Calculated properties

With DFT (PBEsol), we obtain for the (110) surface of zinc-blende GaP [F-43m] (11.7 Å film) an IP of 5.3 eV. In the lab, the (110) surface of GaP (F-43m) shows an ionisation energy of 5.98 eV (single crystal, (110) face, 1x1 surface).
With DFT (PBEsol), we obtain for a zinc-blende GaSb(110) slab (thickness t = 8.6 Å) an IP of 4.5 eV. Measurements on the (110) surface of GaSb (F-43m) find an ionisation energy of 4.91 eV ((110) face).
Calculations on an ordered In$_{0.5}$Ga$_{0.5}$As(11-20) slab [P3m1, no. 156] (thickness t = 8.4 Å) with DFT (PBE) yield an IP of 5.1 eV.
With DFT-LDA, we obtain for a 2D slab of tetradymite-type Sb$_2$SeTe$_2$ (1L) an IP of 5.1 eV.
Calculations on a 2D slab of Ge$_2$SiH (F substituted for the outermost H atoms) with WC yield an IP of 6.8 eV.
With DFT (PBE), we obtain for the (001) surface of reidite (ZrSiO4) [I41/a] (10.6 Å film) an IP of 7.4 eV.
With r²SCAN+rVV10, we obtain for the (110) face of sinoite (Si$_2$N$_2$O) (thickness t = 9.4 Å) an IP of 6.9 eV.
Calculations on a 2D slab of α-GeSe [Pnma, no. 62] (3 ML) with rev-vdW-DF2 yield an IP of 4.7 eV. As measured, GeSe (orthorhombic (GeS-type, Pnma)) has an ionisation energy of 5.47 eV (photoemission).
With DFT (PBEsol), we obtain for a PbI$_2$(001) slab [P4$_2$/mnm, no. 136] (thickness t = 7.1 Å) an IP of 5.7 eV.
With DFT (r2SCAN), we obtain for a NaCl-type SnSe(001) slab (thickness t = 6.0 Å) an IP of 4.3 eV. Measurements on SnSe (orthorhombic (GeS-type, Pnma)) find an ionisation energy of 4.92 eV ((100) face, XPS secondary cut-off).
With HSE06@PBE, we obtain for a sheet of 1T-HfSe2 [P-3m1] (4 layers) an IP of 5.9 eV.
Calculations on a 6H-ZnS(10-10) slab (thickness t = 7.7 Å) with DFT (PBEsol) yield an IP of 5.1 eV. Measurements on ZnS (phase not stated) find an ionisation energy of 7.5 eV (photothreshold).